Simulation summary

With HSE, we obtain for trigonal Cl6InNb (P312, trigonal) a calculated band gap of 1.1 eV.
Calculations on LiReO4 (F-43m) with HSE yield a calculated band gap of 6.0 eV.
With HSE, we obtain for BaVO3F (Pnma) a calculated band gap of 4.5 eV.
Calculations on NaGaS2 (I-42d) with evGW0 yield a calculated band gap of 4.7 eV.
With r²SCAN, we obtain for monoclinic F3InSn (C2/m, monoclinic) a calculated band gap of 0.8 eV.
With GGA-PBEsol, we obtain for monoclinic O6Se2Ti (P21, monoclinic) a calculated band gap of 2.8 eV.
Calculations on monoclinic Ag2CuRbTe2 (C2/m, monoclinic) with HSE yield a calculated band gap of 1.1 eV.
Calculations on orthorhombic GeO5Sb2 (Cmc21, orthorhombic) with HSE yield a calculated band gap of 3.6 eV.
Calculations on trigonal Be2C2Th (P-3m1, trigonal) with HSE06+D3 yield a calculated band gap of 0.6 eV.
Calculations on trigonal K2PdF6 (potassium hexafluoropalladate(IV)) (P-3m1, trigonal) with r²SCAN+rVV10 yield a calculated band gap of 2.6 eV.
Calculations on orthorhombic BrGa2I (Amm2, orthorhombic) with G0W0 with spin-orbit coupling yield a calculated band gap of 1.6 eV.
With DD-r²SCANH with spin-orbit coupling, we obtain for orthorhombic Li2GeO3 (lithium metagermanate) (Cmc21, orthorhombic) a calculated band gap of 7.8 eV. As measured, it has an optical gap of 6.0 eV.
With HSE, we obtain for monoclinic AsH7Si7 (Pm, monoclinic) a calculated band gap of 2.2 eV.
With r²SCAN+rVV10, we obtain for triclinic Na2O3P2S3 (P1, triclinic) a calculated band gap of 4.5 eV.
With HSE, we obtain for orthorhombic AlAs2CuNa2 (Pmc21, orthorhombic) a calculated band gap of 0.9 eV.
Calculations on brannerite CeO6Ti2 with HSE yield a calculated band gap of 3.8 eV. Experimentally, CeO6Ti2 (C2/m) has a band gap of 2.7 eV.